DFT results

Bi2La3Se (10-13) (space group P-3m1, trigonal)
functional: r2SCAN
vacuum work function: 3.03 eV

Cu2Y2O5 (space group Pnma, orthorhombic)
functional: r2SCAN+U
formation energy per atom: -2.51 eV per atom
measured: Cu2Y2O5 (Pna21): formation enthalpy = -2.545 eV/atom (powder, 298.15 K)

CdAg2SiTe4 (space group I-42m, tetragonal)
functional: HSE06
calculated lowest direct bandgap: 1.11 eV
calculated E_gap with SO coupling: 0.88 eV

β-Ga
functional: r2SCAN
remark: relaxed again into space group Cmcm
r2SCAN resistivity of a square wire of width 8 nm at room temperature, including any spin-orbit correction: 15.0 μΩ cm
Drude momentum relaxation time of electrons at room temperature in r2SCAN, with any spin-orbit coupling correction included: 4.4 fs
electron-phonon resistivity at 77 K in the Ziman approximation: 2.09 μΩ cm
ħω_p (r2SCAN, incl. any SOC correction): 10.67 eV
phonon-limited TCR at room temperature (r2SCAN, including any SOC correction): 0.343 % per K
r2SCAN electrical resistivity anisotropy ratio (max/min, including any SOC correction): 1.54